Calculated properties

At the HSE level, cubic VSrO3 (sheared by +2.25% between the [110] and [001] axes) shows a net magnetic moment of 0.2 μB/atom.
When Mn2FeGa (tetragonal Heusler (D0_22-type), I4/mmm) is measured, the saturation moment per atom is 0.1775 μB (5 K, magnetometry). According to GGA-PBEsol, Mn2FeGa [P4/mmm] has a net magnetic moment of 1.4 μB/atom.